SrLaBi (space group Imm2, No. 44) / DFT-r2SCAN / cell volume per atom 37 Å³ per atom
CoAl (space group P2_13, No. 198) / DFT-PBE / cell volume per atom 12 Å³ per atom
PdAgSn2 (space group P-3m1) / PET-OMat-S (machine-learned potential) / cell volume per atom 23 Å³ per atom
Cs2TeI6 (space group Fm-3m), at 1 GPa / DFT-r2SCAN / cell volume per atom 43 Å³ per atom
W (space group Im-3m, No. 229) / GFN1-xTB (tight binding) / cell volume per atom 17 Å³ per atom; vs experimental value: volume 15.85 Å³/atom (298 K, diffraction)
rhombohedral BaTiO3, +1.5% biaxial strain in the (0001) plane / DFT-PBEsol / cell volume per atom 13 Å³ per atom; vs experimental value: unstrained BaTiO3 (R3m): volume 12.83 Å³/atom (diffraction)
antifluorite Na2Se (space group Fm-3m), +0.5% biaxial strain in the (111) plane / RPBE / cell volume per atom 29 Å³ per atom; vs experimental value: unstrained Na2Se (Fm-3m): volume 26.31 Å³/atom (diffraction)
rock-salt BaO (space group Fm-3m, No. 225), at 1.5 GPa / PET-OMAD-S (machine-learned potential) / cell volume per atom 21 Å³ per atom
TiH2 (space group P4_2/mnm, No. 136) / PET-OMAD-S (machine-learned potential) (remark: doubtful: it relaxed to a cell whose proportions differ from the given one's by over 8%) / cell volume per atom 8 Å³ per atom; vs experimental value: TiH2 (Fm-3m): volume 7.42 Å³/atom (diffraction)
NaLi3S2 (space group Pn-3m, No. 224) / DFT-PBEsol / cell volume per atom 17 Å³ per atom
HfTa3C4 (space group P4/mmm, No. 123) / DFT-PBEsol / cell volume per atom 11 Å³ per atom
Al (space group Fm-3m) / DFT-PBEsol / cell volume per atom 16 Å³ per atom; vs experimental value: volume 16.41 Å³/atom (diffraction)
YRh2 (space group Fd-3m, No. 227) / DFT-PBE / cell volume per atom 18 Å³ per atom; vs experimental value: volume 17.49 Å³/atom (diffraction)
CaYGeH (space group P-6m2, No. 187) / DFT (LDA) / cell volume per atom 21 Å³ per atom
Li3In2 (space group R-3m) / PET-OMAD-S (machine-learned potential) / cell volume per atom 18 Å³ per atom; vs experimental value: volume 19.18 Å³/atom (diffraction)
Sc2InN3 (space group I4/mmm, No. 139), -2.4% uniaxial strain along [001] / DFT-PBEsol / cell volume per atom 12 Å³ per atom
rock-salt HfC / optB88-vdW / cell volume per atom 12 Å³ per atom
Ni3N (space group P6322) / DFT-PBE / cell volume per atom 10 Å³ per atom
strontiofluorite (SrF2), at 3 GPa / DFT-PBEsol / cell volume per atom 15 Å³ per atom; vs experimental value: SrF2 (Fm-3m) at ambient pressure: volume 15.54 Å³/atom (diffraction)
antifluorite Na2S (space group Fm-3m) / DFT-PBEsol / cell volume per atom 23 Å³ per atom; vs experimental value: volume 23.39 Å³/atom (diffraction)
rock-salt LiH / DFT-PBE / cell volume per atom 8 Å³ per atom; vs experimental value: volume 8.16 Å³/atom (diffraction)
Ti2MoCN2 (space group I4/mmm, No. 139) / PET-MAD-S 1.6 (machine-learned potential) / cell volume per atom 10 Å³ per atom
LaNi2P2 (space group I4/mmm, No. 139) / DFT-r2SCAN / cell volume per atom 15 Å³ per atom; vs experimental value: volume 15.47 Å³/atom (diffraction)
Sc4SbP3 (space group Pm-3m, No. 221) / DFT-PBEsol / cell volume per atom 20 Å³ per atom